{"compound": "Ta3Mo2", "space_group": "R-3m", "method": "HISS", "density of states within about 0.2 eV of the Fermi level [states/eV per atom]": 0.599}
{"compound": "TiIn6", "space_group": "Fm-3m", "method": "HSE06 hybrid DFT", "density of states within about 0.2 eV of the Fermi level [states/eV per atom]": 0.487}
{"compound": "Cu3Ni", "space_group": "P63/mmc", "system": "in the Cu3Al lattice", "method": "DFT-LDA", "density of states within about 0.2 eV of the Fermi level [states/eV per atom]": 0.507}
{"compound": "tetragonal SrCuO2", "method": "AM05", "density of states within about 0.2 eV of the Fermi level [states/eV per atom]": 0.179, "mean Fermi velocity [10⁵ m/s]": 6.763}
{"compound": "CGe2Si5", "space_group": "P3m1", "method": "OFR2", "density of states within about 0.2 eV of the Fermi level [states/eV per atom]": 0.067}
{"compound": "Mn2PtGe", "space_group": "P4/mmm", "system": "ε_[100] = -2.4%, uniaxial", "method": "HSE06 hybrid DFT", "density of states within about 0.2 eV of the Fermi level [states/eV per atom]": 0.316, "spin polarisation near the Fermi level [%]": -6.84, "largest spin moment on one atom [μB]": 4.336, "energy relative to the unstrained cell [meV/atom]": 3.050, "uniaxial stress, positive in tension [GPa]": -2.483}
{"compound": "AlB2-type CrB2", "space_group": "P6/mmm", "method": "OFR2", "density of states within about 0.2 eV of the Fermi level [states/eV per atom]": 0.601, "mean Fermi velocity [10⁵ m/s]": 3.084, "spin polarisation near the Fermi level [%]": 55.04, "largest spin moment on one atom [μB]": 1.802, "lab value": "ordered moment = 0.5 μB (hexagonal C32 (AlB2-type), single crystal, for Cr, neutron scattering)"}
{"compound": "Zr3C2", "space_group": "R-3c", "method": "BLYP", "density of states within about 0.2 eV of the Fermi level [states/eV per atom]": 0.646}
{"compound": "SrAuZn2Sn", "space_group": "Imm2", "method": "r2SCAN meta-GGA", "density of states within about 0.2 eV of the Fermi level [states/eV per atom]": 0.415, "Drude plasma energy (mean over directions) [eV]": 5.532, "resistivity times mean free path, ρλ (mean over directions) [10⁻¹⁶ Ω m²]": 13.21}
{"compound": "MgYScCo2", "space_group": "I-4m2", "method": "HISS", "density of states within about 0.2 eV of the Fermi level [states/eV per atom]": 0.364}
{"compound": "LaIrCuZn", "space_group": "R3m", "method": "HSE06 hybrid DFT", "density of states within about 0.2 eV of the Fermi level [states/eV per atom]": 0.407, "mean Fermi velocity [10⁵ m/s]": 5.016}
{"compound": "BaPdAgZn", "space_group": "R3m", "method": "HISS+SOC", "density of states within about 0.2 eV of the Fermi level [states/eV per atom]": 0.383, "mean Fermi velocity [10⁵ m/s]": 6.214}
{"compound": "Zr2As", "space_group": "I4/mmm", "system": "at a pressure of 4 GPa", "method": "r2SCAN+rVV10", "density of states within about 0.2 eV of the Fermi level [states/eV per atom]": 0.542}
{"compound": "TiSn2Se6", "space_group": "C2/m", "system": "-3% biaxial strain in the (001) plane", "method": "SCAN", "density of states within about 0.2 eV of the Fermi level [states/eV per atom]": 0.196}
{"compound": "Mo2Ge", "space_group": "P-31m", "method": "TM", "density of states within about 0.2 eV of the Fermi level [states/eV per atom]": 0.590}
{"compound": "TiPtAl5", "space_group": "P4/mmm", "method": "BLYP", "density of states within about 0.2 eV of the Fermi level [states/eV per atom]": 0.471}